Calculated properties

According to DFT-PBEsol, FePtSi4 [No. 166] (same cell size and shape as FeNiSi4) has a D(E) averaged from about 0.2 eV below to about 0.2 eV above E_F of 0.386 states/eV per atom.
At the DFT-r2SCAN level, TiReSi [No. 189] shows a minimum optical phonon frequency ω_min at the Γ point (imaginary modes negative) of 147.2 1/cm.
According to SevenNet-0 (machine-learned potential), t-HfO2 has a ΔE vs. fluorite phase of -25.09 meV per atom.
At the PBE+D4 level, AuHg3 [No. 194] (remark: doubtful: it includes the strain energy of another functional's geometry) shows a ΔE_f of 0.10 eV atom⁻¹.
According to MACE-MPA-0 (machine-learned potential), NaCuO [I4/mmm] (-1% biaxial strain in the (001) plane) has a strain energy per atom of 1.052 meV per atom and an average in-plane stress (tensile positive) of -1.104 GPa.
According to DFT-r2SCAN, MgNiO2 [No. 166] (remark: doubtful: it includes the strain energy of another functional's geometry) has a ΔE_f of -2.06 eV atom⁻¹.
At the GW (G0W0 from LDA) level, TiO2 [No. 137] shows a calculated band-gap energy of 3.88 eV. Measurements on TiO2 (anatase, I41/amd) find a band gap of 3.2 eV.
According to WC, MgAlSi [No. 129] (remark: without LO-TO splitting) has a top zone-centre optical mode of 358 1/cm.
At the DFT-HSE06 level, wurtzite BP (uniaxial strain ε = -3% along [11-20]) shows a calculated minimum vertical band gap of 3.204 eV. When BP (F-43m) is measured, the smallest direct gap is 4.25 eV (film, photo- and electroreflectance).
According to DFT-PBEsol, TiCr3N4 [Pm-3m] (remark: not the ground state; doubtful) has an elastic tensor component C11 of 557.2 GPa, a VRH Poisson's ratio of 0.255 and a polycrystalline longitudinal sound velocity of 8.828 km/s.
At the DFT-r2SCAN level, BaHfGe2Cl [No. 9] (uniaxial strain ε = -2.4% along [100]) shows a lattice parameter a of 16.01 angstrom, a b-axis length of 5.421 angstrom, a unit cell dimension c of 6.177 angstrom, a density of 6.301 g/cm^3, an average nearest-neighbor distance ⟨d_NN⟩ of 2.700 angstrom and a distance from chlorine to the closest atom in its first coordination shell of 2.608 angstrom.
According to PBE0@PBE, vacancy-ordered double perovskite Rb2TeCl6 ((001)-plane biaxial strain: -1.2%) has a calculated minimum vertical band gap of 4.329 eV.
According to DFT-PBE, LiNbOH3 [P-1] has a D(E) averaged from about 0.4 eV below to about 0.4 eV above E_F of 0.156 states/eV per atom.
According to DFT-PBE, rock-salt CsBr (external pressure of 2 GPa) has a cell volume per atom of 44.1 Å3/atom.
According to DFT-PBE, CdSiAs2 [P3m1] (at 2 GPa) has a D(E) averaged from about 0.2 eV below to about 0.2 eV above E_F of 0.355 states/eV per atom and an average band velocity magnitude at E_F of 4.243 10⁵ m/s.
According to PET-MAD-S 1.6 (machine-learned potential), VZr2NbSi4 [No. 47] has a minimum optical phonon frequency ω_min at the Γ point (imaginary modes negative) of -139.3 1/cm.
According to DFT-PBE, rock-salt PbTe (remark: without LO-TO splitting) has a top zone-centre optical mode of 27 1/cm. In the lab, PbTe (Fm-3m) shows a highest zone-centre phonon of 31.7 cm⁻¹ (a transverse optical mode, at 300 K).
According to HSE06@PBE, MgZn3Te4 [P63mc] has a calculated band-gap energy of 2.30 eV. Experiment gives MgZn3Te4 (alloy, F-43m) a band gap of 2.4 eV (UV-vis-NIR transmittance).
According to DFT-PBEsol, SrFeCO2 [No. 123] ((100)-plane biaxial strain: +2.4%) has a magnetic moment of 0.35 μB per atom.
At the SevenNet-0 (machine-learned potential) level, MgSc2N2F2 [No. 216] (remark: without LO-TO splitting) shows a top zone-centre optical mode of 730 1/cm.
According to DFT-PBE, GaTaC2 [No. 156] has a ΔE_f of 0.32 eV atom⁻¹.
According to DFT-PBEsol, Fe3Si [Fm-3m] has a magnetic moment of 1.20 μB per atom. As measured, it has a saturation moment per atom of 1.15 μB (D0_3, polycrystal, 300 K, MPMS magnetometry).
At the WC level, a sheet of SnS2 (uniaxial Δa/a_0 = -1.6%, with a the shortest lattice vector) shows a calculated band-gap energy of 1.41 eV.
According to MACE-MPA-0 (machine-learned potential), ordered Hf0.25Ti0.75O2 [No. 115] ([110]–[001] shear strain: +6.75%) has a tangential stress of 2.959 GPa.
At the DFT-r2SCAN level, a sheet of InNbS3 (ε_biax = +1.5% in plane) (remark: doubtful) shows an electron work function of 4.20 eV.
At the DFT-PBEsol level, Ca3PSb [No. 25] (-2.25% biaxial strain parallel to (010), zero out-of-plane strain) shows an average nearest-neighbor distance ⟨d_NN⟩ of 2.865 angstrom, a distance from phosphorus to the closest atom in its first coordination shell of 2.807 angstrom and a longest P–neighbour distance in the first coordination sphere of 2.843 angstrom.
According to DFT-PBEsol, ordered Ge0.25Si0.75O2 [No. 25] has a cell volume per atom of 8.2 Å3/atom.
According to MACE-MPA-0 (machine-learned potential), InSc2AlN4 [No. 115] has a bulk modulus of 138 GPa.
At the PW91 level, Ge2Al2Te5 [P-3m1] (+2.4% biaxial strain in the (0001) plane, other dimensions held) (remark: doubtful) shows a D(E) averaged from about 0.2 eV below to about 0.2 eV above E_F of 0.108 states/eV per atom.
At the DFT-PBE level, AgAlSSe [No. 9] ((010)-plane biaxial strain: -0.75%) shows a lattice parameter a of 8.254 angstrom, a b-axis length of 8.388 angstrom, a unit cell dimension c of 6.701 angstrom, a density of 4.406 g/cm^3, an average nearest-neighbor distance ⟨d_NN⟩ of 2.379 angstrom and a distance from silver to the closest atom in its first coordination shell of 2.549 angstrom.
According to DFT-PBEsol, SrEuTi2O6 [Fm-3m] has a cell volume per atom of 11.7 Å3/atom.
According to SCAN, NiWO4 [P2/c] (spins alternating (100) planes) (remark: doubtful: it includes the strain energy of another functional's geometry) has an E − E(FM start) of -17.32 meV per Ni atom.